Relaxed structures from a DFT study of BAs (F-43m) with Cd on 3.12% of the B sites (1.1×10²¹ cm⁻³); periodic array of neutral dopants, at the undoped r2SCAN lattice

They can include metastable forms, forms that only their symmetry keeps from distorting, and reference structures, such as a clean host or a free molecule. Many lattices were held, and may come from another functional.

A doped cell (32 As, 31 B and 1 Cd atoms), relaxed in r2SCAN on the undoped crystal's lattice:
64
Lattice="9.5689 0 0 0 9.5689 0 0 0 9.5689" pbc="T T T"
Cd 0 0 0
B 4.784 0 0
B 2.44 2.44 0.011
B 0 4.784 0
B 4.784 4.784 0
B 7.129 7.129 0.011
As 5.982 1.193 1.193
As 3.617 3.617 1.193
As 8.376 3.587 1.193
As 1.193 5.982 1.193
As 5.952 5.952 1.193
As 3.587 8.376 1.193
As 1.377 1.377 1.377
As 8.192 8.192 1.377
B 2.44 0.011 2.44
B 0.011 2.44 2.44
B 4.788 2.391 2.391
B 2.391 4.788 2.391
B 7.178 4.781 2.391
B 9.558 7.129 2.44
B 4.781 7.178 2.391
B 7.129 9.558 2.44
As 3.617 1.193 3.617
As 8.376 1.193 3.587
As 1.193 3.617 3.617
As 5.983 3.586 3.586
As 3.586 5.983 3.586
As 8.376 5.952 3.617
As 1.193 8.376 3.587
As 5.952 8.376 3.617
B 0 0 4.784
B 4.784 0 4.784
B 2.391 2.391 4.788
B 7.178 2.391 4.781
B 0 4.784 4.784
B 4.784 4.784 4.784
B 2.391 7.178 4.781
B 7.178 7.178 4.788
As 1.193 1.193 5.982
As 5.952 1.193 5.952
As 3.586 3.586 5.983
As 8.376 3.617 5.952
As 1.193 5.952 5.952
As 5.983 5.983 5.983
As 3.617 8.376 5.952
As 8.376 8.376 5.982
B 7.129 0.011 7.129
B 9.558 2.44 7.129
B 0.011 7.129 7.129
B 2.44 9.558 7.129
B 4.781 2.391 7.178
B 2.391 4.781 7.178
B 7.178 4.788 7.178
B 4.788 7.178 7.178
As 8.192 1.377 8.192
As 1.377 8.192 8.192
As 3.587 1.193 8.376
As 1.193 3.587 8.376
As 5.952 3.617 8.376
As 3.617 5.952 8.376
As 8.376 5.982 8.376
As 5.982 8.376 8.376
B 7.129 2.44 9.558
B 2.44 7.129 9.558
